{"formula": "tetragonal Zr2FeNiIr2Al2", "sg": "P-4m2", "case": "(001) slab, half a layer of NiIr termination above ZrAl", "xc": "r2SCAN meta-GGA", "outer atoms move out from slab middle (Ni) [Å]": -0.29, "outer atoms move out from slab middle (Ir) [Å]": -0.25}
{"formula": "monoclinic BaBiBS4", "sg": "C2/m", "xc": "r2SCAN meta-GGA", "volume [Å³/atom]": 25.6, "measured": "volume 24.76 Å³/atom (293 K, diffraction)"}